Calculated properties

Calculations on Y2C electride (R-3m) with r²SCAN+rVV10 yield a maximum local magnetic moment of 0.02 Bohr magnetons, a magnetisation μ$_{0M}$ of 0.05 T, an absolute value of the spin polarization at E$_F$ of 6 % and an energy of the lowest non-ferromagnetic order relative to the ferromagnetic state of 16 meV per magnetic atom.
Calculations on AgAuS (Cmcm, orthorhombic) with HSE06+D3 yield a calculated VBM–CBM gap of 1.33 eV.
Calculations on magnesium hydride (Fd$\bar{3}$m, cubic) with r2SCAN yield a volume per atom of 8.5 Å3/atom. Measurements on MgH2 (P42/mnm) find a volume of 10.27 Å³/atom (diffraction).
Calculations on CsTlSn$_2$Te$_6$ (P1, triclinic) with r2SCAN yield a volume per atom of 41.6 Å3/atom.
Calculations on Na$_2$ZnSe$_2$ (Ibam, orthorhombic) with HSE06 yield a volume per atom of 24.0 Å3/atom.
With r2SCAN, we obtain for Re$_2$Os$_5$B$_4$ (R$\bar{3}$m, rhombohedral) an E of 606 GPa.
With r²SCAN+rVV10, we obtain for B$_3$O$_3$S (P$\bar{1}$, triclinic) a formation energy of -1.93 eV/atom.
With r2SCAN, we obtain for Pr3MnBi5 (P63/mcm) (remark: 4f levels left out) a calculated VBM–CBM gap of 0.00 eV.